Simulation summary

ZnAl (#8) by GGA-PBE => cell volume per atom 15.9 Å³/atom
Si₅GeN₈ (#6), biaxial ε∥ = -2.4%, (100) plane by SevenNet-l3i5 (machine-learned potential) => cell volume per atom 10.6 Å³/atom
AuCu₂ (#139) by BLYP => cell volume per atom 14.7 Å³/atom
TiMo₃Co₈ (#115) by GGA-PBEsol => cell volume per atom 11.6 Å³/atom
TeO2 (Pmc21) by PBE+D3(BJ) => cell volume per atom 15.4 Å³/atom; vs lab value: TeO2 (P41212): volume 14.70 Å³/atom (diffraction)
GeSi₃O₈ (#5), biaxial ε∥ = +0.5%, (001) plane by MACE-MPA-0 (machine-learned potential) => cell volume per atom 15.9 Å³/atom
Sn₃Ge (#156) by GGA-PBE => cell volume per atom 33.1 Å³/atom
B2 AuMg by PET-OMat-S (machine-learned potential) => cell volume per atom 18.0 Å³/atom; vs lab value: volume 17.31 Å³/atom (diffraction)